First-principles data

[DFT (r2SCAN)] Ge3F8 in P-1, no spin: heat of formation = -2.4 eV per atom
[r2SCAN+rVV10] BaCuSn2 in Cmcm, #63: D_calc = 6.77 g/cm3, E_hull (compound itself excluded from the hull) = 18 meV per atom, atomization energy per atom = 3.85 eV per atom, DOS at E_F = 0.43 per eV per atom
[r2SCAN+rVV10] AuTe2Br in Cmcm: net spin moment = 0.0 μB per atom
[DFT (r2SCAN)] LaNi2Sn2 in P4/nmm, #129: heat of formation = -0.6 eV per atom
[hybrid DFT (HSE06)] Ga2TeSe4 in I4/m, #87: calculated E_g = 2.2 eV
[a fit to the RPA's screening (on r2SCAN's bands)] CaBe2N2 in I4/mcm: screening parameter μ = 1.38 Å⁻¹
[DFT (r2SCAN)] LaPdSn in P63/mmc, #194: volume per atom = 26 A^3/atom
[r2SCAN+rVV10] ordered CoSeI0.5Cl0.5 in Pmm2, #25: volume per atom = 21 A^3/atom
[r2SCAN+rVV10] CaAu2 in Imma: volume per atom = 22 A^3/atom; vs expt.: volume = 21.88 Å³/atom (diffraction)
[DFT (r2SCAN)] Na13Ac3C2P2 in P4/mmm, #123: D_calc = 2.58 g/cm3, E_hull (compound itself excluded from the hull) = 60 meV per atom, atomization energy per atom = 2.66 eV per atom, DOS at E_F = 0.43 per eV per atom
[DFT (PBEsol)] cubic Laves phase SrPd2 in Fd-3m, wavelength: 633, thickness: 10: b* = 13, C* = 13, solar absorption efficiency of a flat surface = 44 %, light transmittance τ_v of a layer of thickness 10 nm under daylight illumination = 29 %, width of the hyperbolic energy window = 0.00 eV, 633 nm reflectivity contrast between light polarizations = 0 points
[r2SCAN+rVV10] KAcS2 in R-3m, #166: net spin moment = 0.0 μB per atom
[r2SCAN+rVV10] K2NaGaP2 in Ibam, #72: shear modulus G = 17.8 GPa, elastic modulus (E) = 44.2 GPa
[DFT (r2SCAN)] Mg2Ir3Sn in P63/mmc, #194: net spin moment = 0.0 μB per atom
[DFT (r2SCAN)] KIrCdH6 in F-43m, #216: heat of formation = -0.1 eV per atom
[hybrid DFT (HSE06)] TlBiTi2O6 in R3m: heat of formation = -2.2 eV per atom